Al3Fe4W (space group P4/mmm, #123) | r2SCAN | calculated bandgap 0.00 eV
MgSr3Zn3 (space group Cmcm, #63) | r2SCAN | Zn 3d PDOS per atom integrated over occupied states 10 | mean energy of the filled zinc 3d states measured from the Fermi level -7.30 eV
MgSiP2 (space group Pna21) | r2SCAN | r²SCAN energy gap without spin-orbit interaction 2.12 eV [measured: MgSiP2 (chalcopyrite, I-42d): band gap 2.34 eV (UV-vis-NIR transmittance)]
Tl2CS3 (space group C2/c) | r2SCAN+rVV10 | electron effective mass at 5° from the normal to the bc plane 0.65 m_0 | electron effective mass along the b axis 0.74 m_0 | me* at 5° from c 1.1 m_0